Compound, Symmetry, Functional, Lattice thermal conductivity along a at 300 K by the Boltzmann equation in r2SCAN [W/(m K)], Lattice thermal conductivity along b at 300 K by the Boltzmann equation in r2SCAN [W/(m K)], Lattice thermal conductivity along c at 300 K by the Boltzmann equation in r2SCAN [W/(m K)], Free path beyond which half of the heat is carried at 300 K by the Boltzmann equation in r2SCAN [nm], Mean lattice thermal conductivity with one isotope of each element at 300 K by the Boltzmann equation in r2SCAN [W/(m K)], Share of the heat-carrying phonons' scattering that is by four-phonon collisions at 300 K by the Boltzmann equation in r2SCAN [%], observed
ZnSnN2, Pmc21, r²SCAN+rVV10, 64.85, 49.03, 54.60, 217.4, 66.71, 6.0, -
CsGaP2, P212121, r²SCAN, 1.78, 1.88, 0.63, 9.3, 1.44, 7.4, -
ordered Hf0.25Zr1.75O3S, "P21, monoclinic", r²SCAN, 3.51, 7.96, 6.68, 24.1, 6.11, 3.4, -
γ-Y2Si2O7, P21/c, r²SCAN, 5.61, 5.71, 6.18, 36.3, 5.88, 12.6, "Y2Si2O7 (C2/m): thermal conductivity = 6.5 W/(m K) (polycrystal, 295 K, TDTR on single grains)"